Formula  Symmetry  Method  Compression modulus [GPa]  experimental value
KV15F48  P-1  r2SCAN+U  28  -
AcCuBi2  I4/mmm  r2SCAN+rVV10  61  -
Ni4Cu4Bi3Sb  Fm-3m  r2SCAN meta-GGA  107  -
Hf2Ni3Si4  Cmce  r2SCAN meta-GGA  192  -
pyrochlore Bi2Pt2O7  -  r2SCAN+rVV10  205  -
InCrNbO7  P-1  r2SCAN+rVV10  41  -
K2Ba2Te3  P4/nmm  r2SCAN+rVV10  24  -
PbSn3O8  Cmmm  r2SCAN+rVV10  196  -
RbHfON  Pbca  r2SCAN+rVV10  51  -
Sb4Te7  R-3m  r2SCAN+D4  27  -
MnZn5In11AlSn6Sb24  P1  r2SCAN meta-GGA  46  -
ZnAlCrSe4  Imma  r2SCAN meta-GGA  77  -
K2Cu2PtS4  C2/m  r2SCAN meta-GGA  54  -
BaSiO3  P212121  r2SCAN meta-GGA  61  -
In4TiO8  R3  r2SCAN meta-GGA  131  -
Nd2Ti3O9  P-3c1  r2SCAN meta-GGA  188  -
NaIr5Zn2Al2As  P4/nmm  r2SCAN meta-GGA  113  -
Zr2TaSi2  Cmmm  r2SCAN meta-GGA  163  -
CsPaO3  Pm-3m  r2SCAN+rVV10  146  -
GdHg8P15  P1  r2SCAN+rVV10  35  -
KCuAu4  Cmmm  r2SCAN meta-GGA  87  -
GeAs2Te4  R-3m  r2SCAN+D4  37  -
Ba2BiCoO6  I4/mmm  r2SCAN+U  119  -
Cs8Li4Ge12SbAs3  R3  r2SCAN meta-GGA  19  -
Cd4Nb2O9  P-3c1  r2SCAN meta-GGA  149  -
La3CSb  Pm-3m  r2SCAN+rVV10  70  -
Co2Ge3  P-3m1  r2SCAN meta-GGA  152  -
Sb2O3  Pccn  r2SCAN+rVV10  33  bulk modulus = 40 GPa (orthorhombic beta (valentinite), powder, 300 K, synchrotron XRD in diamond anvil cell)
KSc3O4  R-3m  DFT (PBEsol)  137  -
TlSc5O8  C2/m  r2SCAN meta-GGA  103  -
Li2ScO2F  Pmmn  r2SCAN meta-GGA  106  -
PtTi9O20  P21212  r2SCAN meta-GGA  231  -